Computed values

- Y2CS in R3m: PBEsol0 calculated smallest direct gap 1.718 eV
- In4NPAs2 in R3m, -2% uniaxial strain along [1-100]: DFT-PBEsol electronic DOS in a window of about ±0.2 eV centered on the Fermi energy 0.096 states/eV per atom, elastic strain energy 1.968 meV atom⁻¹, uniaxial stress (tension positive) -1.360 GPa
- barium strontium lutetium selenide BaSrLu2Se6 in Cm, using the BaSrSc2Se6 cell parameters: DFT-r2SCAN ⟨dNN⟩ 2.711 Å, average of the 6 shortest interatomic distances from the Lu site 2.757 Å
- Ti-Al compound TiAl7 in Fm-3m: PET-OMat-S (machine-learned potential) volume 16 Å3/atom
- Sc-Nb-V compound ScNbV4 in F-43m: DFT-r2SCAN volume 16 Å3/atom
- indium aluminum nitride InAlN2 in Pmc2_1, -0.8% (010) biaxial strain: DFT-PBEsol volume 13 Å3/atom
- silver cadmium zirconium sulfide Ag2CdZrS4 in I-42m: mBEEF calculated smallest direct gap 1.868 eV
- SiGe3S4Se4 in Imm2: HSE06+D3(BJ) direction-averaged hole mass mh (harmonic mean) 0.815 m_e, polycrystalline shear modulus in the Voigt-Reuss-Hill approximation 10.98 GPa, Hill Young's modulus EH 28.12 GPa, highest phonon frequency at q = 0 for the cell used in the calculation 551.2 cm⁻¹, SiSSe–GeSSe mixing energy (Cmmm endmembers as reference) 1.498 meV atom⁻¹, νH 0.280
- MgLu3O in Pm-3m: DFT-r2SCAN K0 81 GPa
- thallium cadmium bismuth chloride TlCdBiCl6 in P312: DFT-r2SCAN unit-cell edge length a 6.976 Å, lattice constant c 6.903 Å, ρ 4.215 g cm⁻³, ⟨dNN⟩ 2.719 Å
- Hf-Zr-Ga compound HfZrGa2 in Amm2: DFT-r2SCAN volume 19 Å3/atom
- lutetium yttrium ruthenium silicide LuYRu2Si2 in P4mm: optB86b-vdW ΔEf -0.8 eV per atom
- Hg3CdS2Te2 in Amm2: r2SCANh calculated smallest direct gap 0.307 eV
- VTiCN in R3m, at 5 GPa: DFT-r2SCAN relative volume change -1.592 %
- barium zinc lead sulfide BaZn2Pb3S6 in C2/m: MACE-MPA-0+D3(BJ) (machine-learned potential) (remark: without LO-TO splitting) highest-frequency Γ mode without LO–TO splitting 301 cm⁻¹
- antiperovskite Mg3NSb: WC calculated Eg 0.8 eV [experimental value: Mg3NSb (Pm-3m): smallest direct gap 1.3 eV (film, 295 K, optical absorption onset)]